Task: estimate the r2SCAN+rVV10 result for sodium tetrabromogallate (I4_1/a).
Answer: volume 29.3 A^3/atom

Q: What does r2SCAN+rVV10 give for SnSeS (P2/m)?
A: The computed Kane energy at the minimum direct band gap is 0.00 eV and the computed offset of the absorption edge above Eg is 0.63 eV.

Q: What does HSE06 give for sodium tin fluoride (NaSn2F5) (P-1)?
A: The computed band gap is 4.08 eV.

Task: estimate the r2SCAN result for the Ti-Ir-Ga compound TiIrGa (F-43m).
Answer: volume 17.6 A^3/atom

Q: What does HSE06 give for AlGeS3 (R-3)?
A: The computed band gap is 2.80 eV.

Task: estimate the r2SCAN result for cesium rubidium lead fluoride (CsRbPb2F6) (Amm2).
Answer: mass density 5.67 g/cm3, decomposition energy ΔEd (compound minus competing phases) 16 meV atom⁻¹ and energy of cohesion 3.93 eV/atom

Q: What does vdW-DF-cx give for antimony selenobromide (Pnma)?
A: The E_f is -0.44 eV/atom.

Task: estimate the HSE06 result for NaYMo2O8 (I-4).
Answer: computed band gap 4.81 eV

Q: What does r2SCAN+rVV10 give for lithium thallium telluride (LiTlTe) (Pnma)?
A: The low-frequency dielectric constant is 28.0.

Q: What does r2SCAN+rVV10 give for cesium tin bromide (R-3c)?
A: The mass density is 4.28 g/cm3, the decomposition energy ΔEd (compound minus competing phases) is 3 meV atom⁻¹ and the energy of cohesion is 3.09 eV/atom.

Q: What does r2SCAN give for AcThSnI (R3m)?
A: The E_f is -0.83 eV/atom.

Task: estimate the r2SCAN result for thorium monosulfide (P6_3/mmc).
Answer: minimum over directions of the r2SCAN phonon-limited resistivity ρ at 300 K 17.47 micro-ohm cm, resistivity anisotropy ρ_max/ρ_min (r2SCAN) 2.5, ρph(77 K) from Ziman's formula with r2SCAN 5.21 micro-ohm cm, phonon-limited temperature coefficient of resistivity α (r2SCAN, 300 K) 0.358 % per K, Drude momentum relaxation time at T = 300 K calculated with r²SCAN 10.7 fs and unscreened plasma frequency ωp from the r²SCAN functional 3.96 eV

Task: estimate the r2SCAN result for magnesium manganese arsenide (MgMn2As2) (P-3m1).
Answer: electron effective mass for density of states calculations 3.13 m_0, smallest principal value of the conduction-band effective mass tensor 1.18 m_0, electron effective mass in the heaviest direction 1.22 m_0, splitting between the lowest and next conduction bands at the conduction band minimum 0.66 eV, hole density-of-states effective mass 1.41 m_0 and hole effective mass in the lightest direction 0.31 m_0

Q: What does PBE give for the Ca-Pt-Ga compound CaPt2Ga2 (I4/mmm)?
A: The magnetic moment is 0.00 Bohr magnetons per atom.

Q: What does r2SCAN+D4 give for H3IO3·H2O (P21)?
A: The volume is 11.9 A^3/atom.

As measured, KAg2PS4 (I-42m) has an optical gap of 2.92 eV (at an unstated temperature, from a Tauc plot).
Q: What does DD-RSH-CAM with spin-orbit coupling give for KAg2PS4 (I-42m)?
A: The computed band gap is 2.86 eV.